Simulation summary

We ran r2SCAN on Ti₂NbMo₅ (P4₂/mmc) and found that its formation energy is -0.09 eV per atom.
When Zn₄Pb₃SiAs₈ (C2) is calculated with HSE06 (remark: doubtful: it includes the strain energy of another functional's geometry), the formation energy is -0.13 eV per atom.
We ran LAK on LaTiSbO₆ (P312) (remark: doubtful: it includes the strain energy of another functional's geometry) and found that its formation energy is -2.98 eV per atom.
We ran r2SCAN on Ca₃SiO (Pm3̄m) and found that its formation energy is -1.64 eV per atom.
When LaCuAl₄Ge₂ (R3̄m) is calculated with PBEsol, the formation energy is -0.39 eV per atom.
We ran TPSS on VFe₂ (I4/mmm) (remark: doubtful: it includes the strain energy of another functional's geometry) and found that its formation energy is -0.12 eV per atom.
We ran rVV10 on C₂₈H₂₆Ge₂ (P1̄) and found that its formation energy is -0.02 eV per atom.
We ran PBEsol on Ca₂Pt₂Hg (Immm) and found that its formation energy is -0.80 eV per atom.
We ran r2SCAN on BaZn₂Si (P6₃/mmc) and found that its formation energy is -0.20 eV per atom.
We ran rev-vdW-DF2 on CaAu5Pb2 (Immm) (remark: doubtful: it includes the strain energy of another functional's geometry) and found that its formation energy is -0.23 eV per atom.
We ran PBEsol on ZrTi3Co2Si2 (Pm) and found that its formation energy is -0.63 eV per atom.
We ran r2SCAN+D3(BJ) on C₅H₈Te₃ (C2/c) and found that its formation energy is 0.10 eV per atom.
When Bi₂Sn₃P₆ (R3m) is calculated with MACE-MPA-0 (machine-learned potential), the formation energy is 0.08 eV per atom.
When Sc₂Y₂GaN₅ (R3̄m) is calculated with HSE06 (remark: doubtful: it includes the strain energy of another functional's geometry), the formation energy is -1.49 eV per atom.
Experiment gives ZrAl3 (D023 tetragonal (tI16), I4/mmm) a formation enthalpy of -206.4 kJ/mol (298 K, solution calorimetry in liquid Al). We ran PET-OMat-S (machine-learned potential) on D022 ZrAl₃ (I4/mmm) and found that its formation energy is -0.46 eV per atom.
When FeBi₂PbO₆ (R3) (R3 atomic arrangement with 29% mixed pairs) is calculated with PBEsol (remark: doubtful), the formation energy is -1.18 eV per atom.